Measurements on NdB6 (Pm-3m) find a bulk modulus of 205 GPa (200 K, from elastic constants). rev-vdW-DF2 predicts that cubic neodymium hexaboride (Pm-3m) has a bulk modulus of 178 GPa.
In the lab, CaSe (Fm-3m) shows a bulk modulus of 51 GPa. vdW-DF3-opt2 gives rock-salt calcium selenide a bulk modulus of 52 GPa.
Experimentally, FeB (Pnma) has a bulk modulus of 248 GPa (powder, X-ray diffraction in a diamond anvil cell to 24 GPa). vdW-DF2 predicts that beta-iron monoboride has a bulk modulus of 247 GPa.
Experiment gives VN (Fm-3m) a bulk modulus of 267.7 GPa (film, from elastic constants measured by line-focus acoustic microscopy). r²SCAN, Reuss's bound at 300 K predicts that cubic vanadium nitride has a bulk modulus of 255 GPa.
Measurements on MnSiO3 (P21/c) find a bulk modulus of 102 GPa (clinopyroxene P21/c). rev-vdW-DF2 gives monoclinic manganese metasilicate (P2_1/c) a bulk modulus of 83 GPa.
In experiments on Ge (Fd-3m), the bulk modulus is 74.9 GPa (diamond structure, 295 K). AFQMC, under hydrostatic pressure predicts that germanium (on the r2SCAN structure) (remark: in a supercell of 8 atoms, carried to the infinite crystal by the RPA) has a bulk modulus of 86 GPa.
Experimentally, BeTe (F-43m) has a bulk modulus of 66.8 GPa (zinc blende (B3), powder, 300 K). PBE+D3 predicts that B3 beryllium telluride has a bulk modulus of 62 GPa.
MS2, Reuss's bound, as under hydrostatic pressure gives CuSe3Br (Pmna) a bulk modulus of 14 GPa.